Computed values

1. SbBN$_2$ (space group No. 160), under biaxial strain of -1.6% in the (0001) plane: GGA-PBEsol calculated VBM–CBM gap 0.00 eV
2. scandium indium nitride (Sc$_3$InN$_4$) (space group No. 166): GGA-PBE (remark: doubtful: it includes the strain energy of another functional's geometry) heat of formation -1.57 eV/atom
3. potassium palladium carbide (K$_2$PdC$_2$) (space group No. 164), uniaxially strained by +1.2% along [0001]: GGA-PBE lattice parameter along the a axis 5.153 Å, length of lattice vector c 5.348 Å, ρ$_{calc}$ 2.817 g/cm^3, average distance from each atom to its closest neighbor 2.127 Å, shortest C nearest-neighbour distance 1.276 Å, longest center-to-vertex distance in the C coordination polyhedron 1.276 Å [measured: unstrained K2PdC2 (P-3m1): a = 5.076 Å (4 K, neutron powder diffraction)]
4. tin cadmium zinc oxide (SnCdZn$_2$O$_4$) (space group No. 6): MACE-MPA-0 (machine-learned potential) V/N 14.7 Å³ per atom
5. CdSn$_2$SSe$_2$ (space group No. 156): vdW-DF-cx (remark: without LO-TO splitting) highest phonon wavenumber at q = 0 (without LO–TO splitting) 206 cm-1
6. intermetallic NiCuAl$_2$ (space group No. 123), under biaxial strain of -4.5% in the (110) plane, other dimensions fixed: MACE-MPA-0 (machine-learned potential) strain energy 65.77 meV per atom, average in-plane stress (tensile positive) -21.45 GPa
7. SiGe (space group No. 156): LDA heat of formation 0.02 eV/atom
8. lithium bismuth oxide (LiBiO$_3$) (space group No. 167): GGA-PBEsol incompressibility 116 GPa
9. yttrium scandium nitride (Y$_2$Sc$_3$N$_5$) (space group No. 12): MACE-MPA-0 (machine-learned potential) V/N 12.9 Å³ per atom
10. GeSi$_3$C$_3$Sn (space group No. 5), under biaxial strain of +4.5% in the (001) plane: SCAN strain energy 49.37 meV per atom, average in-plane stress (tensile positive) 11.99 GPa
11. HgZnSe2 (space group R3m), +1% biaxial strain in the (0001) plane: GGA-PBEsol strain energy 1.193 meV per atom, average in-plane stress (tensile positive) 0.906 GPa
12. lead hafnium titanium oxide (Pb$_2$HfTiO$_6$) (space group No. 25), under biaxial strain of -1% in the (100) plane: SevenNet-0+D3(BJ) (machine-learned potential) V/N 13.4 Å³ per atom
13. strontium calcium titanium oxide (SrCaTi$_2$O$_6$) (space group No. 99), under biaxial strain of +1.2% in the (001) plane: GGA-PBEsol V/N 11.8 Å³ per atom
14. magnesium zinc cobalt oxide (MgZn$_4$CoO$_6$) (space group No. 156): RPBE (remark: not the ground state) calculated VBM–CBM gap 0.00 eV
15. lanthanum yttrium oxide (La$_4$Y$_2$O$_9$) (space group No. 12), under biaxial strain of +3% in the (001) plane: GGA-PBE (remark: doubtful) average electron effective mass 1.70 m0
16. strontium magnesium tungsten oxide (Sr$_2$MgWO$_6$) (space group No. 87), uniaxially strained by +1.6% along [001]: GGA-PBE V/N 12.9 Å³ per atom